First-principles data

crystal	symmetry	method	volume [Å³ per atom]	experiment
TiV2	No. 164	r2SCAN meta-GGA	15.1	-
Cr4AlGeC2	No. 187	r2SCAN meta-GGA	11.3	-
orthorhombic CaNbO3	-	r2SCAN meta-GGA	12.2	-
DyNiGa	No. 62	r2SCAN meta-GGA	17.6	-
CaZn2	No. 74	r2SCAN meta-GGA	20.6	-
NdSmMn4Ge4	No. 123	r2SCAN meta-GGA	18.8	-
HoTa7O19	No. 188	r2SCAN meta-GGA	12.3	-
Cs2Mo3O10	No. 15	r²SCAN+U	19.6	-
Na4ZnO3	No. 9	r²SCAN+U	14.7	-
ZnSnF6	Fm-3m	r2SCAN meta-GGA	15.7	ZnSnF6 (R-3): volume 13.55 Å³/atom (diffraction)
Tm4Mn4Sn7	I4/mmm	r2SCAN meta-GGA	22.1	volume 21.54 Å³/atom (diffraction)
LaCrAsO	No. 129	r2SCAN meta-GGA	18.9	volume 18.34 Å³/atom (300 K, diffraction)